Task: estimate the DFT (PBEsol) result for RuCo2Ni2Si10 (space group #160) (P = 12 GPa).
Answer: mean density of states in a window of roughly ±0.4 eV centred on EF 0.253 states/eV per atom

Task: estimate the DFT (PBEsol) result for Hf4Ag3PdCu4 (space group #65).
Answer: mean density of states in a window of roughly ±0.4 eV centred on EF 0.444 states/eV per atom, highest phonon frequency at q = 0 for the cell used in the calculation 206.8 cm^-1 and relative energy E_rel (reference: I4mm ordering) -0.272 meV atom⁻¹

Q: What does BEEF-vdW give for Co6TaSi4 (space group #187)?
A: The mean density of states in a window of roughly ±0.4 eV centred on EF is 0.750 states/eV per atom.

Q: What does DFT (PBEsol) give for Ba3Sc2Cr2As2O5 (space group I4/mmm) (-2% biaxial strain in the (100) plane)?
A: The mean density of states in a window of roughly ±0.4 eV centred on EF is 0.283 states/eV per atom, the maximum local spin moment is 2.573 μ_B, the E(ε) − E(0) is 6.083 meV atom⁻¹ and the half-trace of the in-plane stress tensor (compression negative) is -2.868 GPa.

Task: estimate the optPBE-vdW result for Pd3Ni3Ag2AuSn6 (space group #146) (biaxially strained by +1% in the (10-10) plane).
Answer: mean density of states in a window of roughly ±0.4 eV centred on EF 0.372 states/eV per atom

Q: What does TASK give for In2GaAs3 (space group #12) (biaxially strained by -1% in the (001) plane)?
A: The mean density of states in a window of roughly ±0.4 eV centred on EF is 0.258 states/eV per atom.

Task: estimate the DFT-LDA result for TiMoTaC3 (space group #15).
Answer: mean density of states in a window of roughly ±0.4 eV centred on EF 0.401 states/eV per atom

Task: estimate the OFR2 result for URh2Ge2 (space group #139).
Answer: mean density of states in a window of roughly ±0.4 eV centred on EF 0.878 states/eV per atom and maximum local spin moment 2.281 μ_B

Q: What does optB88-vdW give for MoSeTe (space group #6) (under biaxial strain of -1.5% in the (001) plane, other dimensions fixed)?
A: The mean density of states in a window of roughly ±0.4 eV centred on EF is 0.316 states/eV per atom.

Task: estimate the MVS result for Ag2PbTe3 (space group Cmc21).
Answer: mean density of states in a window of roughly ±0.4 eV centred on EF 0.387 states/eV per atom

Q: What does r2SCAN meta-GGA give for HfTaRu2O8 (space group #12)?
A: The mean density of states in a window of roughly ±0.4 eV centred on EF is 0.344 states/eV per atom, the spin polarization near the Fermi level is -88.40 % and the maximum local spin moment is 1.165 μ_B.

Q: What does HSE06 hybrid DFT give for chromium titanium aluminum carbide (space group #194) (shear strain of +3.38% between the [11-20] and [0001] directions)?
A: The mean density of states in a window of roughly ±0.4 eV centred on EF is 0.259 states/eV per atom, the spin polarization near the Fermi level is 17.74 % and the maximum local spin moment is 2.130 μ_B.

Q: What does r2SCAN meta-GGA give for Hf8GaN4 (space group #87) (constrained to the Ti8GaN4 lattice) (remark: doubtful: the average over energy may be far from the value at the Fermi level itself, and can even change the other way)?
A: The mean density of states in a window of roughly ±0.4 eV centred on EF is 0.444 states/eV per atom.

Task: estimate the optB86b-vdW result for Ta2MnAu9 (space group #123).
Answer: mean density of states in a window of roughly ±0.4 eV centred on EF 1.136 states/eV per atom, spin polarization near the Fermi level -16.56 % and maximum local spin moment 4.058 μ_B

Task: estimate the r2SCAN meta-GGA result for ZrAu2 (space group #65).
Answer: mean density of states in a window of roughly ±0.4 eV centred on EF 0.573 states/eV per atom

Task: estimate the DFT-LDA result for TaSn3SSe7 (space group #156) (biaxially strained by +1% in the (0001) plane).
Answer: mean density of states in a window of roughly ±0.4 eV centred on EF 0.234 states/eV per atom

Q: What does r2SCAN meta-GGA give for TaSiC2 (space group P3m1) (+1.6% biaxial strain in the (0001) plane)?
A: The mean density of states in a window of roughly ±0.4 eV centred on EF is 0.292 states/eV per atom, the E(ε) − E(0) is 8.106 meV atom⁻¹ and the half-trace of the in-plane stress tensor (compression negative) is 6.465 GPa.

Q: What does DFT (PBEsol) give for La3Rh4Sn4 (space group Immm)?
A: The mean density of states in a window of roughly ±0.4 eV centred on EF is 0.656 states/eV per atom.

Task: estimate the DFT (PBEsol) result for Rh6Al5Ga3 (space group Pm).
Answer: mean density of states in a window of roughly ±0.4 eV centred on EF 0.424 states/eV per atom

Q: What does LAK give for HfZr5C3N3 (space group #8) (biaxially strained by -3.6% in the (001) plane)?
A: The mean density of states in a window of roughly ±0.4 eV centred on EF is 0.261 states/eV per atom.

Task: estimate the PBEsol+SOC result for CrAg5 (space group #12).
Answer: mean density of states in a window of roughly ±0.4 eV centred on EF 0.384 states/eV per atom, maximum local spin moment 3.744 μ_B and largest orbital moment magnitude on any atom 0.027 μ_B

Task: estimate the DFT (PBEsol) result for Li7Mg5Ni4Ag2 (space group #8) (biaxially strained by -0.5% in the (001) plane).
Answer: mean density of states in a window of roughly ±0.4 eV centred on EF 0.413 states/eV per atom, E(ε) − E(0) 0.267 meV atom⁻¹ and half-trace of the in-plane stress tensor (compression negative) -0.557 GPa

Q: What does r2SCAN meta-GGA give for AgAu3O4 (space group #1)?
A: The mean density of states in a window of roughly ±0.4 eV centred on EF is 0.224 states/eV per atom and the relative energy taking the P-1 atomic ordering with 46% unlike-species pairs as zero is 2.191 meV atom⁻¹.

Q: What does r2SCAN meta-GGA give for MnSn6 (space group #63) (P = 1 GPa)?
A: The mean density of states in a window of roughly ±0.4 eV centred on EF is 0.525 states/eV per atom, the spin polarization near the Fermi level is -6.52 % and the maximum local spin moment is 3.856 μ_B.

Q: What does WC give for ordered Pt3Al0.5In0.5 (space group #123) (P4/mmm chemical order, 33% hetero-pairs)?
A: The mean density of states in a window of roughly ±0.4 eV centred on EF is 0.632 states/eV per atom.

Q: What does HSE06 hybrid DFT give for Sr2PtAuAl12 (space group I4/mmm)?
A: The mean density of states in a window of roughly ±0.4 eV centred on EF is 0.213 states/eV per atom.

Q: What does DFT-LDA give for iron(III) antimonate (space group #109) (spin-polarized, FM)?
A: The mean density of states in a window of roughly ±0.4 eV centred on EF is 0.468 states/eV per atom, the spin polarization near the Fermi level is -61.01 % and the maximum local spin moment is 2.577 μ_B.

Q: What does HSE06 hybrid DFT give for RhSn2 (space group #64) (biaxially strained by +2% in the (010) plane)?
A: The mean density of states in a window of roughly ±0.4 eV centred on EF is 0.296 states/eV per atom, the E(ε) − E(0) is 10.19 meV atom⁻¹ and the half-trace of the in-plane stress tensor (compression negative) is 3.851 GPa.

Q: What does r2SCAN meta-GGA give for NpGa3 (space group #123) (uniaxial [110] strain of +1.5%) (remark: not the ground state)?
A: The mean density of states in a window of roughly ±0.4 eV centred on EF is 0.595 states/eV per atom and the maximum local spin moment is 3.598 μ_B.
Measurements on unstrained NpGa3 (Pm-3m) find an ordered moment of 1.5 μB (for Np, Mössbauer spectroscopy).

Task: estimate the DFT (PBEsol) result for ordered Mg0.5Cd0.5Zn2Rh4Sn (space group #139) (constrained to the MgCdRh8Zn4Ge2 lattice).
Answer: mean density of states in a window of roughly ±0.4 eV centred on EF 0.330 states/eV per atom, G_VRH 93.19 GPa, Hill-averaged Young's modulus 246.8 GPa, elastic stiffness constant C11 324.1 GPa, elastic stiffness constant C12 194.6 GPa and elastic stiffness constant C13 193.5 GPa

Q: What does DFT-LDA give for HfSnPt2S8 (space group #10) (biaxially strained by +1% in the (001) plane)?
A: The mean density of states in a window of roughly ±0.4 eV centred on EF is 0.216 states/eV per atom.

Q: What does MS-PBEl give for Ba2SrAu3In9 (space group #42)?
A: The mean density of states in a window of roughly ±0.4 eV centred on EF is 0.405 states/eV per atom.